DFT results

crystal, symmetry, case, functional, theoretical band gap [eV], measured
elemental silicon (Si), -, -, GGA-PBE, 0.7, "band gap 1.12 eV (adamantine, 300 K)"
Ga₈SeS₇, "P3m1, #156", at 2 GPa, DFT-LDA, 1.2, -
InGa2Al3N6, P3m1, "-3% uniaxial strain along [0001], other dimensions held", HSE06@PBE, 2.6, -
ScTeCl, -, two-dimensional crystal, HSEsol, 2.9, -
calcium carbonate (CaCO₃), "Pnma, #62", +1.6% equibiaxial strain in (001), r²SCAN+D3(BJ), 5.5, -
Sr₂TiSnO₆, "P4/mmm, #123", -, PBEsol0, 4.1, -
Cs₂TiBrI₅, "I4mm, #107", -, DFT-LDA, 0.6, -
Tl₃BrI₂, "P4/mmm, #123", -, LDA (VWN), 1.4, -
YInB₂N₄, "Cm, #8", at 10 GPa, WC, 0.8, -
D03 Cu3Al, Fm-3m, at 12 GPa, DFT-LDA, 0.0, -
Al₂B₃N₅, "C2, #5", "(001) biaxial strain, ε∥ = +3%, ε⊥ = 0", GGA-PBEsol, 3.2, -
MgZn3O4, Pm, Pm order with 38% unlike pairs, HSE06@PBE, 3.2, "MgZn3O4 (alloy, P63mc): band gap 3.83 eV (film, optical absorption)"